When Mn3STe2 in No. 156 (keeping the Zn3STe2 lattice) is calculated with HSE06 hybrid DFT, the largest spin moment on one atom is 4.527 μB.

We ran HSE06 hybrid DFT on Co3RbO6 in No. 12 (under biaxial strain of +2% in the (010) plane) (remark: doubtful: the run may have ended in a false, metastable or unconverged electronic or spin state) and found that its largest spin moment on one atom is 1.045 μB.

When Pu2O3 in P-3m1 (+3.6% uniaxial strain along [11-20]) is calculated with DFT (PBEsol), the largest spin moment on one atom is 4.187 μB, the energy relative to the unstrained cell is 5.834 meV/atom and the uniaxial stress, positive in tension is 3.618 GPa. In the lab, Pu2O3 (P-3m1) shows an ordered moment of 0.6 μB (for Pu, below 19 K, by neutron diffraction, on a polycrystal).

When MoZrHfO6 in No. 8 is calculated with rMS-RPBEl, the largest spin moment on one atom is 1.742 μB.

We ran HISS on CuMoO4-III in P-1 (remark: not the ground state) and found that its largest spin moment on one atom is 0.802 μB.

We ran TASK on Ti3Cu2O8 in No. 12 and found that its largest spin moment on one atom is 0.659 μB.

We ran HSE06 hybrid DFT on Cu3BaO4 in No. 65 (uniaxial strain ε = +2.25% along [001]) (remark: doubtful) and found that its largest spin moment on one atom is 0.646 μB.

We ran r2SCAN meta-GGA on AlZn7Eu2 in No. 115 and found that its largest spin moment on one atom is 6.838 μB.

When Ni2SiO4 in No. 227 is calculated with HSE06 hybrid DFT, the largest spin moment on one atom is 1.713 μB. In the lab, Ni2SiO4 (Pnma) shows an ordered moment of 2.08 μB (for Ni, 2 K, neutron powder diffraction).

We ran HSE06 hybrid DFT on BiMnLiO in No. 51 and found that its largest spin moment on one atom is 3.737 μB.

We ran HSE06 hybrid DFT on CuDy2O4 in No. 139 (remark: doubtful) and found that its largest spin moment on one atom is 4.913 μB.

When β-O (under biaxial strain of -1% in the (0001) plane) is calculated with TM, the largest spin moment on one atom is 0.801 μB.